DFT-PBEsol predicts that the (112̄0) face of trigonal MoTi₂CrN₄ [P3m1] (7.0 Å slab) (remark: doubtful: the average over energy may be far from the value at the Fermi level itself, and can even change the other way) has a density of electronic states g(E) within roughly 0.2 eV on either side of the Fermi level of 0.620 states/eV per atom.
DFT-PBEsol gives a (110) slab of HoPO₄ (about 10 Å thick, with sulfur in place of the outermost oxygen) a total magnetic moment per atom of 0.64 μ_B/atom.
DFT-PBEsol gives the (110) surface of Fe2CoAl [F-43m] (4.0 Å film) a nearest-neighbor distance averaged over all atoms of 2.347 Å, a slab thickness between the outermost nuclei of 2.428 Å and a minimum interatomic distance of 2.288 Å.
HISS predicts that Pd substituting for W (12-fold site) in W [Pm-3n] (1 in 32) has a density of electronic states g(E) within roughly 0.4 eV on either side of the Fermi level of 0.305 states/eV per atom.
hybrid DFT (HSE06) predicts that Na replacing Sr in orthorhombic AlZn₇Sr₂ [C222] (sublattice concentration 1/6) has a density of electronic states g(E) within roughly 0.4 eV on either side of the Fermi level of 0.398 states/eV per atom.
hybrid DFT (HSE06) predicts that a neutral O interstitial in tetragonal GaRuZrSc [P4mm] (32-atom host supercell, chemical potentials taken from the elemental phases) (remark: doubtful: it includes the strain energy of another functional's geometry) has a formation enthalpy of -3.05 eV.
DFT-PBEsol gives a neutral H interstitial in monoclinic NbCaSi₂O₇ [C2] (33-atom host supercell, chemical potentials taken from the elemental phases) a formation enthalpy of 0.11 eV.
DFT-PBEsol gives neutral interstitial Au in hexagonal RhAuO₂ [P6₃/mmc] (32-atom host supercell, chemical potentials taken from the elemental phases) a formation enthalpy of 5.88 eV.
DFT-PBEsol predicts that monoclinic Ag₅F₃Br₂ [C2/m] has a shear modulus (VRH average) of 4.57 GPa, a Young's modulus (Voigt–Reuss–Hill average) of 13.32 GPa, a Voigt-Reuss-Hill Poisson ratio ν_VRH of 0.458, a polycrystalline longitudinal sound velocity of 2.853 km s⁻¹, a v_t (polycrystal) of 0.797 km s⁻¹ and an elastic-constant Debye temperature T_D of 104.4 K.
hybrid DFT (HSE06) predicts that monoclinic Co₂Fe₇Mn₅Ge₂ [Pm] has a total magnetic moment per atom of 2.59 μ_B/atom.
DFT (LDA) predicts that a neutral Se monovacancy (site 5 of 6) in trigonal Sn₄ZrS₄Se₆ [P3m1] (supercell of 45 atoms) (remark: doubtful: the moment doesn't fit the electron count, so bands are partly filled on this k-mesh) has a total spin magnetic moment of the cell of 1.576 Bohr magnetons and a maximum local spin moment of 0.470 Bohr magnetons.
DFT (r2SCAN) gives the (110) face of cubic SnFeRuZr [F4̄3m] (6.7 Å slab) a density of electronic states g(E) within roughly 0.2 eV on either side of the Fermi level of 0.697 states/eV per atom, a spin polarization near the Fermi level of -33.81 % and a maximum local spin moment of 2.662 Bohr magnetons.
DFT-PBEsol predicts that the (11-20) surface of Ba2Pd6AlSb [R-3m] (6.8 Å film) (remark: doubtful: the cells may differ in a second way, such as a distortion that only some of them made, so their differences needn't come from the stated change) has a surface energy per unit area of 0.86 J/m^2.
MACE-MPA-0 (machine-learned potential) gives neutral interstitial Pd in rhombohedral PdSrF₆ [R3̄] (32-atom host supercell, chemical potentials taken from the elemental phases) a formation enthalpy of 0.94 eV.
DFT (r2SCAN) predicts that Sb replacing Co in cubic AlCoMn₂ [F4̄3m] (sublattice concentration 1/8) (remark: doubtful: the run may have ended in a false, metastable or unconverged electronic or spin state) has a substitution energy of 1.94 eV.
hybrid DFT (HSE06) predicts that hexagonal ZnRu₃Mn₃P₄ [P6̄m2] has a maximum local spin moment of 3.626 Bohr magnetons.
rev-vdW-DF2 predicts that tetragonal AgPd₅Sc₄ [P4/mmm] has a density of electronic states g(E) within roughly 0.2 eV on either side of the Fermi level of 0.573 states/eV per atom.
DFT-PBEsol predicts that the (112̄0) face of trigonal InCaCsBr₆ [P312] (3.6 Å slab) has a calculated E_gap of 2.73 eV.
DFT-PBEsol predicts that the (101) face of tetragonal Al₅CoRh₄ [P4/mmm] (11.6 Å slab) has a total magnetic moment per atom of 0.00 μ_B/atom.
DFT-PBEsol predicts that Ag2ZnSiTe4 [Fmm2] has a lattice constant a of 8.580 Å, a b lattice parameter of 8.587 Å, a c-axis lattice parameter of 12.64 Å, a ρ of 5.847 g cm⁻³, a nearest-neighbor distance averaged over all atoms of 2.609 Å and an average distance from Ag to its 4 nearest neighbors of 2.717 Å.
rVV10 predicts that a nanosheet of trigonal NiTeS [P3m1] (2-layer-thick film) (remark: doubtful) has an E_vac − E_F of 4.56 eV.
DFT (r2SCAN) predicts that epsilon-Ti2N [P42/mnm] has a volume of 12.3 A^3/atom. Experiment gives it a volume of 12.37 Å³/atom (diffraction).
DFT (r2SCAN) gives Cl substituting for O in BaCu2O4 [I41/a] (1 in 16) a lattice constant a of 6.358 Å, a c-axis lattice parameter of 9.626 Å, an average distance from the impurity site to the 2 nearest atoms of 2.200 Å and a change in average atomic volume of 4.155 %.
PET-MAD-S 1.6+D3(BJ) (machine-learned potential) gives orthorhombic Mg₄TeS₃ [Amm2] (remark: doubtful: the cell and its end members may not have kept one structure) an enthalpy of mixing ΔH_mix from the P42/mnm end members MgTe and MgS of 36.75 meV atom⁻¹.
DFT (r2SCAN) gives Ru substituting for Ta in α-Ta2C [P-3m1] (1 in 18) a density of electronic states g(E) within roughly 0.4 eV on either side of the Fermi level of 0.317 states/eV per atom.
SCAN+rVV10 predicts that a neutral Hf monovacancy in tetragonal Ta₂HfSi₂ [P4/mbm] (supercell of 30 atoms) has a density of electronic states g(E) within roughly 0.4 eV on either side of the Fermi level of 0.339 states/eV per atom.
DFT (r2SCAN) gives the (110) face of monoclinic Ti₆N₅ [C2/m] (12.8 Å slab) a density of electronic states g(E) within roughly 0.2 eV on either side of the Fermi level of 0.487 states/eV per atom.
DFT-PBEsol gives a neutral Zn monovacancy in tetragonal ZnNiPt₂ [P4/mmm] (32-atom host supercell, chemical potentials taken from the elemental phases) (remark: doubtful: the cells may be in different spin or electronic states, so their differences needn't come from the stated change) a formation enthalpy of 2.27 eV.
revTPSS gives orthorhombic Pt₅IrMo₂ [Amm2] a density of electronic states g(E) within roughly 0.4 eV on either side of the Fermi level of 0.905 states/eV per atom.
DFT (r2SCAN) gives the (010) face of orthorhombic P₄N₆O [Pnnm] (3.4 Å slab) a CBM depth below vacuum of 4.84 eV.
DFT (LDA) predicts that Ti3In [P4/mmm] has a density of electronic states g(E) within roughly 0.4 eV on either side of the Fermi level of 1.522 states/eV per atom.
DFT-PBEsol predicts that trigonal Ru₂SrO₆ [P3̄1m] has a volume of 13.4 A^3/atom.